{"formula": "wurtzite AlN", "sg": "P63mc", "case": "(10-10) surface, 13.5 Å film", "xc": "PBEsol", "E_vac − E_VBM [eV]": 5.72, "expt.": "AlN (P63mc): ionisation energy 9.5 eV (air-exposed epitaxial film, unchanged after sputter and anneal, synchrotron ARUPS)"}
{"formula": "Zn2Mg3O5(100) slab", "sg": "C2/m, no. 12", "case": "13.0 Å thick layer", "xc": "PBE", "E_vac − E_VBM [eV]": 4.13}
{"formula": "MgZnF4", "sg": "P-421m", "case": "(100) surface, 7.1 Å film", "xc": "LDA", "E_vac − E_VBM [eV]": 9.29}
{"formula": "GaP(110) slab", "case": "11.6 Å thick layer", "xc": "rSCAN", "E_vac − E_VBM [eV]": 5.66, "expt.": "ionisation energy 5.95 eV ((110) face)"}